crystal, symmetry, case, measured, functional, remark, result
AuNiBi2, P-3m1, "neutral Bi vacancy, 36-atom cell", -, mBEEF, doubtful, density of states within about 0.4 eV of the Fermi energy 0.498 states/eV per atom
rhombohedral RuCoNi2, R-3m, -, -, mTASK, -, calculated energy gap 0.00 eV
tetragonal NbRh2Cu, P4/mmm, "neutral B_{i} center, 32-site supercell", -, DFT-PBEsol, -, density of states within about 0.4 eV of the Fermi energy 0.622 states/eV per atom
rhombohedral HfPtGa6, R-3m, "neutral V_{Pt} center, 32-site supercell", -, DFT-PBEsol, -, density of states within about 0.4 eV of the Fermi energy 0.344 states/eV per atom
monoclinic In2HfSiO7, Cm, -, -, DFT-PBEsol, -, calculated energy gap 2.72 eV
triclinic In7Al28As12S2Sb21, P1, small pair separation, -, r²SCAN+SOC, doubtful: it includes the strain energy of another functional's geometry, pair interaction energy E_int (negative values indicate attraction) -0.366 eV
Ga4PAs2Sb, P3m1, "Te substituting for Sb (site 1 of 2), 1 in 6", -, hybrid DFT (HSE06), -, calculated maximum bandgap in the neighbourhood of the Fermi energy 0.567 eV; calculated energy gap between occupied and unoccupied states 0.000 eV
cubic MgO2, -, "B_{O} center, 3.12% B substitution", "MgO2 (Pa-3): optical gap 4.41 eV (nanostructure, UV-Vis absorption)", DFT (r2SCAN), -, calculated maximum bandgap in the neighbourhood of the Fermi energy 2.335 eV; calculated energy gap between occupied and unoccupied states 0.000 eV
tetragonal NiAsO4, I41md, -, -, TM, doubtful: it includes the strain energy of another functional's geometry, ΔE_f -1.13 eV atom⁻¹
tetragonal Sr2AgSbO6, I4/m, -, -, DFT (LDA), -, volume per atom 12.9 Å³/atom
anti-ReO3 Cu3N, -, "W_{Cu} center, 1 in every 24 substituted", -, DFT (r2SCAN), -, a-axis length 3.811 Å; average of the 2 shortest interatomic distances from the doping site 1.964 Å; relative change in mean atomic volume 1.750 %
orthorhombic Ba2AuCu3As4, C222, "Sn_{As} center (site 1 of 3), 1 in every 12 substituted", -, DFT-PBEsol, -, density of states within about 0.4 eV of the Fermi energy 0.346 states/eV per atom
trigonal Mg2In7(0001) surface, P-31m, 7.3 Å thick, -, WC, doubtful: it includes the strain energy of another functional's geometry, γ_surf 0.61 J m⁻²
Mn3Co, Fm-3m, -, -, DFT-PBEsol, doubtful, density of states within about 0.4 eV of the Fermi energy 1.203 states/eV per atom; spin polarization around the Fermi energy 39.16 %; largest atomic spin magnetic moment 2.528 Bohr magnetons
BaIrSnGe, P4/nmm, "(100) surface, 10.5 Å film", -, DFT (LDA), -, WF 3.13 eV
tetragonal MnFeNi2, P4/mmm, "Al_{Ni} center, 1 in every 16 substituted", -, DFT-PBEsol, -, density of states within about 0.4 eV of the Fermi energy 1.026 states/eV per atom; cell spin magnetic moment 0.000 Bohr magnetons; largest atomic spin magnetic moment 2.757 Bohr magnetons
ZrMo2Se4Te2, -, "neutral V_{Mo} center (next to 3 Se and 3 Te) in a sheet, 27-site supercell", -, DFT-PBEsol, -, density of states within about 0.4 eV of the Fermi energy 0.458 states/eV per atom
tetragonal Y2Ru3CoSi4, P-4m2, "neutral Y_{i} center, 30-atom simulation cell, with respect to the elemental phases", -, hybrid DFT (HSE06), doubtful: it includes the strain energy of another functional's geometry, formation energy E_f 5.42 eV
monoclinic MgIrP(010) surface, P21/c, 7.7 Å thick, -, hybrid DFT (HSE06), -, density of states within about 0.2 eV of the Fermi energy 0.295 states/eV per atom
tetragonal Mg5Zn4, I4/mmm, -, -, DFT (r2SCAN), -, a-axis length 8.737 Å; length of lattice vector c 4.233 Å; volumetric mass density 3.937 g/cc; average distance from each atom to its closest neighbor 2.798 Å; shortest interatomic contact 2.685 Å
low-pressure Mg3BN3, -, "F_{N} center (4-fold site), 1 in every 18 substituted", -, M08-HX, -, calculated maximum bandgap in the neighbourhood of the Fermi energy 4.868 eV; calculated energy gap between occupied and unoccupied states 4.868 eV
Na2ScO6I, R-3, "(11-20) surface, 11.0 Å film", -, DFT (LDA), doubtful: it includes the strain energy of another functional's geometry, γ_surf 1.54 J m⁻²
triclinic B5P2AsSb2, P1, -, -, PBEsol+D3(BJ), -, orientationally averaged effective hole mass (harmonic average) 0.338 m_0
rhombohedral ZrS2, R-3m, -, -, HSE06+D3, -, volume per atom 23.5 Å³/atom